Computed values

r²SCAN run on MnSnO4 (I41md, No. 109) finished: bulk modulus = 222 GPa
phonons alone in r2SCAN, at 300 K run on La5B2N6 (C2/m) finished: mean free path of electrons at 300 K in r2SCAN = 11.8 nm
r2SCAN+rVV10 run on Ga4GeSb2Te (I-42m, No. 121) finished: bulk modulus = 55 GPa
r²SCAN run on (0001)-oriented Li8CeO6 surface (R-3, No. 148) finished: surface energy = 0.65 J/m²
r²SCAN run on ScAlGe (Cmcm, No. 63) finished: formation energy = -0.64 eV per atom
HSE06 run on ordered Mg0.8Zn0.2Se (Cmc21, No. 36) finished: theoretical least direct gap = 3.43 eV
Boltzmann equation in r2SCAN run on CuBe2GaTe4 (I-4, No. 82), temperature: 300 finished: mean lattice thermal conductivity at 300 K by the Boltzmann equation in r2SCAN = 17.72 W/(m K), lattice thermal conductivity in its worst direction at 300 K by the Boltzmann equation in r2SCAN = 16.95 W/(m K), ratio of the best direction's lattice thermal conductivity to the worst's at 300 K by the Boltzmann equation in r2SCAN = 1.07, mean width of the phonons, as a share of their frequency, at 300 K by the Boltzmann equation in r2SCAN = 0.71 %, share of the lattice thermal conductivity that is tunnelling between modes at 300 K by the Boltzmann equation in r2SCAN = 0.29 %
r²SCAN run on MnB4 (Pnnm, No. 58) finished: density = 4.52 g/cm³, energy above competing phases = -31 meV/atom, cohesive energy = 5.81 eV/atom, states at Fermi level = 0.05 per eV per atom [experiment: MnB4 (monoclinic): density 4.45 g/cm³ (theoretical density from lattice)]
r2SCAN+U run on Co2FeO4 (Imma) finished: lowest optical vibration = 157 cm⁻¹
r2SCAN+rVV10 run on (21-31)-oriented Sc6MoO12 surface (R-3, No. 148) finished: surface energy = 1.23 J/m²
LDA run on ordered Mg0.25Cd0.75 (P63/mmc, No. 194) finished: density = 7.69 g/cm³, energy above competing phases = -9 meV/atom, states at Fermi level = 0.28 per eV per atom
r²SCAN run on La2ZnFeO6 (R-3, No. 148) (remark: the magnetic order is undecided) finished: net magnetic moment = 0.00 μB per atom
GGA-PBEsol run on Ca2CoTaO6 (P21/m) finished: net magnetic moment = 0.00 μB per atom
r2SCAN+D4 run on V2O5 (C2/m, No. 12) finished: density = 3.46 g/cm³, energy above competing phases = 15 meV/atom [experiment: V2O5 (Pmmn): density 3.36 g/cm³ (293 K)]
r2SCAN+DMFT at 600 K with a fixed double counting, paramagnetic, with an assumed rate for phonons run on YMn2B6 (Immm) (remark: with mostly assumed scattering) finished: resistivity at 600 K by DMFT = 88 μΩ cm
HSE06 run on Na2MoO4 (Fd-3m, No. 227) finished: theoretical band gap = 6.14 eV [experiment: optical gap 4.57 eV (absorption edge from [F(R)hv]^2 plot, UV-Vis diffuse reflectance)]
r²SCAN run on ordered In0.5Ga0.5N (Pna21, No. 33) finished: formation energy = -0.36 eV per atom
r2SCAN+U with independent particles and r2SCAN+U's gap, at long wavelengths run on La2FeGaO6 (P21/c, No. 14), gap: own, wavelength: 413, thickness: 200 finished: long-wave refractive index by independent particles = 2.24, long-wave birefringence by independent particles = 0.034
r²SCAN run on huntite-type YAl3(BO3)4, temperature: 300, grain: 20 finished: lattice thermal conductivity along c at 300 K by the Boltzmann equation in r2SCAN = 11.24 W/(m K) [experiment: thermal conductivity 11.591 W/(m K) (single crystal, along c)]
r²SCAN run on Ti2WB2 (P4/mbm) finished: formation energy = -0.69 eV per atom
r²SCAN run on AgCuAl2Te4 (I-4) finished: bulk modulus = 52 GPa
r2SCAN+rVV10 run on InVO2(SeO3)2 (Pm, No. 6) finished: volume = 13.6 Å³ per atom [experiment: volume 13.89 Å³/atom (200 K, diffraction)]
Boltzmann equation in r2SCAN run on CaGeO3 (I41/a, No. 88) finished: share of the lattice thermal conductivity that is tunnelling between modes at 300 K by the Boltzmann equation in r2SCAN = 17.42 %, mean width of the phonons, as a share of their frequency, in r2SCAN at 300 K = 1.4 %
r²SCAN run on ScPtIn (P-62m, No. 189) finished: volume = 19.4 Å³ per atom